First-principles data

(110)-oriented Pt₅Pd surface [P4/mmm, no. 123], thickness t = 7.8 Å by LDA => DOS within ~0.2 eV of EF 1.780 states/eV per atom
(100)-oriented In₄GaP₄As surface [Imm2, no. 44], thickness t = 6.2 Å by HSEsol => calculated direct band gap 1.416 eV
NiAuSn₄ [P4/mmm, no. 123], neutral carbon at an interstitial site, relative to the pure elements, supercell of 24 atoms by r²SCAN => E_form 3.3 eV
Ba3Zn2Pb4 [C2/m] by PBEsol => DOS within ~0.4 eV of EF 0.360 states/eV per atom
(110)-oriented half-Heusler ZrRuSb surface, thickness t = 19.9 Å by HSE06 => DOS within ~0.2 eV of EF 0.856 states/eV per atom
(110)-oriented TiVO₄ surface [Pmma, no. 51], thickness t = 6.6 Å by HSE06 (remark: doubtful) => valence band maximum below the vacuum level 5.9 eV
Co₁₃Pt₃ [P-6m2, no. 187] by BEEF-vdW => DOS within ~0.4 eV of EF 1.004 states/eV per atom, spin polarization near the Fermi level -65.08 %, largest on-site spin moment 1.734 Bohr magnetons
MgSc₄Ir₂Cu [R-3m, no. 166], neutral copper-on-magnesium antisite defect, relative to the pure elements, supercell of 32 atoms by PET-OMAD-S (machine-learned potential) => E_form -0.4 eV
CsK₃Cu₂P₂ [Pm, no. 6], neutral cesium vacancy, relative to the pure elements, supercell of 32 atoms by MACE-MPA-0 (machine-learned potential) => E_form 0.0 eV
Cs2SrCdCl6 [Fm-3m], neutral Cl vacancy, 30-atom cell, from the pure elements by PBEsol => E_form 3.7 eV
wurtzite zinc selenide, tin incorporated on the selenium sublattice, sublattice concentration 1/18 by LDA (remark: doubtful: it includes the strain energy of another functional's geometry) => substitution energy 4.0 eV
Ru2CoCu [P-6m2], (11-20) surface, 6.5 Å film by HSEsol (remark: doubtful) => E_vac − EF 4.3 eV
FePt2Au [R-3m], (11-20) surface, 4.1 Å film by r²SCAN => E_vac − EF 4.8 eV
Nb₄WGe₃ [I4/mcm, no. 140] by LDA => DOS within ~0.4 eV of EF 0.564 states/eV per atom
Ta6V7 [R-3m], (10-11) surface, 4.3 Å film by PBEsol => DOS within ~0.2 eV of EF 1.555 states/eV per atom
Ag₂SnGeSi₂P₆ [P1, no. 1] by HISS (remark: doubtful) => calculated energy gap 0.6 eV
KAuC₂ [P4/mmm, no. 123] by HSE06 => calculated energy gap 2.9 eV
scheelite-type lutetium phosphate by r2SCAN+rVV10 => formation enthalpy -3.3 eV per atom [measured: LuPO4 (I41/amd): formation enthalpy -1956 kJ/mol (powder, 298.15 K, oxide-melt solution calorimetry)]
MgCd₂ZnTe₄ [Cm, no. 8] by HSE06 => electron band mass 0.13 m_e
Cs2CeCl6 [P-3m1], (0001) surface, 6.0 Å film by N12-SX (remark: doubtful: it includes the strain energy of another functional's geometry) => E_surf 0.1 J/m^2
A15 Mo3Sn [Pm-3n], Mg substituting for Mo, 1 in 24 by PET-OMat-S (machine-learned potential) => substitution energy 1.0 eV
Zr₂GeSiO₈ [P2/m, no. 10] by rigid-ion Morse (force field) => atomic volume 11 Å3/atom
Sc2CoSi2 [P4/mbm], (100) surface, 12.2 Å film by MACE-MPA-0 (machine-learned potential) => E_surf 1.6 J/m^2
(10-10)-oriented AgCrTe₂ surface [R-3m, no. 166], thickness t = 5.7 Å by WC => DOS within ~0.2 eV of EF 0.479 states/eV per atom, spin polarization near the Fermi level 46.25 %, largest on-site spin moment 3.981 Bohr magnetons
La₃Ga₃Al [P-1, no. 2], neutral aluminum-on-lanthanum antisite defect (next to 2 Al, 6 Ga and 4 La), 28-atom simulation cell by HSE06 => DOS within ~0.4 eV of EF 0.445 states/eV per atom
Ca₃Zn₃Cd [Imm2, no. 44] by BEEF-vdW => DOS within ~0.4 eV of EF 0.711 states/eV per atom, ΔE_mix vs. Immm Ca₃Zn₄ and Immm Ca₃Cd₄ 16.78 meV atom⁻¹
ZrSnS₄ [C2/c, no. 15] by r2SCAN+D3(BJ) => atomic volume 23 Å3/atom
WMo₇ [R-3m, no. 166], manganese incorporated on the molybdenum sublattice (site 1 of 3), sublattice concentration 1/28 by r²SCAN => substitution energy 0.3 eV
BaAgAsTe₃ [P2₁/m, no. 11] by HSE06 => calculated direct band gap 0.700 eV
Sc₂GeSe [R-3m, no. 166] by PBEsol => DOS within ~0.4 eV of EF 0.288 states/eV per atom
D019 Mn₃Sn, silicon incorporated on the tin sublattice, sublattice concentration 1/6 by r²SCAN => DOS within ~0.4 eV of EF 0.730 states/eV per atom, spin polarization near the Fermi level -44.57 %, cell spin magnetic moment 66.14 Bohr magnetons, largest on-site spin moment 3.801 Bohr magnetons
(001)-oriented RbSb₂Se₄ surface [P-1, no. 2], thickness t = 9.3 Å by PBEsol+D3 => valence band maximum below the vacuum level 5.0 eV